Computed values

## TiCuPtAl (F-43m)
PET-OMat-S (machine-learned potential) results
volume: 14.6 Å³/atom

## Rh2HfSc (#225)
MS2 results
volume: 16.8 Å³/atom

## SnInMg2Sr (#107)
PET-OMAD-S (machine-learned potential) results
lowest optical phonon at the zone centre (negative if imaginary): 64.49 cm⁻¹

## InPtPdTi (#216)
r²SCAN+D3(BJ)-ATM+SOC results
density of states within about 0.2 eV of the Fermi level: 0.741 states/eV per atom
mean Fermi velocity: 3.253 10⁵ m/s

## Zn2CdMgS4 (#121)
GGA-PBEsol results
elastic constant C13: 58.64 GPa
elastic constant C33: 92.33 GPa
elastic constant C44: 33.13 GPa
Poisson's ratio (Hill average): 0.341
longitudinal speed of sound in a polycrystal: 5.103 km/s
transverse speed of sound in a polycrystal: 2.507 km/s

## 1T-hafnium(IV) selenide, -0.8% axial strain in the [1-100] direction
vdW-DF3-opt1 results
lowest optical phonon at the zone centre (negative if imaginary): 93.94 cm⁻¹

## ZrSnI6 (#148)
HSE12s results
theoretical band gap: 1.68 eV

## I3F (#36)
HSE06+D3 results
volume: 39.1 Å³/atom

## W2TaNbSi2 (#42)
AM05 results
formation energy: -0.42 eV/atom

## InBa2PO6 (#225), (001)-plane biaxial strain: +1.5%
r²SCAN results
energy relative to the unstrained cell: 4.645 meV/atom
mean in-plane stress, positive in tension: 3.892 GPa

## SnAl2ZnSb4 (#121)
HSE results
theoretical smallest direct gap: 1.184 eV
hole mass (harmonic mean over directions): 0.142 m_e

## Zn2Mg2S3Se (#156), at the lattice parameters of Cd2Zn2S3Se
r²SCAN results
mean distance to the nearest neighbour: 2.435 Å
mean distance from the Mg site to its 4 nearest neighbours: 2.522 Å

## Al3La2Si (#25)
HSE results
formation energy: -0.68 eV/atom

## HgAgFrS2 (#119)
TPSS results
electron effective mass: 0.13 m_e

## InMo2C (#160)
GGA-PBEsol results
lowest optical phonon at the zone centre (negative if imaginary): 85.60 cm⁻¹
resistivity from phonons at 300 K (in the basal plane): 18.32 μΩ cm
resistivity from phonons at 300 K (along c): 48.67 μΩ cm
electron-phonon coupling constant λ: 0.568
electrons' mean free path at 300 K: 5.242 nm

## NaRb3I8 (#8)
vdW-DF3-opt2 results
theoretical smallest direct gap: 1.393 eV

## BaSe3 (C2/m)
r²SCAN results
volume: 29.6 Å³/atom
observed: BaSe3 (P-421m): volume = 28.15 Å³/atom (diffraction)

## In2Ir2La (#139)
r²SCAN results
formation energy: -0.39 eV/atom

## boron trisulfide (#36)
MGGAC results
theoretical band gap: 2.96 eV
observed: B2S3 (phase not stated): band gap = 3.7 eV

## BaCsCO3F (#187)
GGA-PBEsol results
remark: doubtful: two programs disagree under PBEsol
hole mass (harmonic mean over directions): 4.617 m_e

## Hg2PbMgS4 (#8)
HISS results
theoretical band gap: 1.29 eV

## Zr6PdSb (Pm-3)
DFT-LDA results
density of states within about 0.2 eV of the Fermi level: 0.848 states/eV per atom

## PbSiCSn (R3m)
DFT-LDA results
elastic constant C13: 22.93 GPa
elastic constant C33: 106.7 GPa
elastic constant C44: 2.60 GPa
Poisson's ratio (Hill average): 0.388

## ZrMoSe3Te (P3m1)
r²SCAN+rVV10 results
lowest optical phonon at the zone centre (negative if imaginary): 19.56 cm⁻¹

## Li2RbPBr6 (#148)
GGA-PBEsol results
formation energy: -1.22 eV/atom

## IrSiS (#14)
PET-MAD-S 1.6 (machine-learned potential) results
formation energy: -0.72 eV/atom

## NiYGe2 (#166)
GGA-PBEsol results
bulk modulus: 113 GPa

## Al2IClBr4 (P1)
r²SCAN+D3(BJ) results
electron effective mass: 0.87 m_e

## SrSnAs (P21/m)
HSE results
theoretical band gap: 0.00 eV

## In2Mg2Ba (#139), at the lattice parameters of BaMg2Au2
r²SCAN results
remark: without LO-TO splitting
highest zone-center phonon: 270 cm-1

## rock-salt TiN (Fm-3m), -2% biaxial strain in the (111) plane
GGA-PBEsol results
density of states within about 0.2 eV of the Fermi level: 0.390 states/eV per atom
mean Fermi velocity: 7.407 10⁵ m/s
energy relative to the unstrained cell: 14.09 meV/atom
mean in-plane stress, positive in tension: -12.53 GPa

## Pd6GeSi2 (P-6)
r²SCAN results
formation energy: -0.65 eV/atom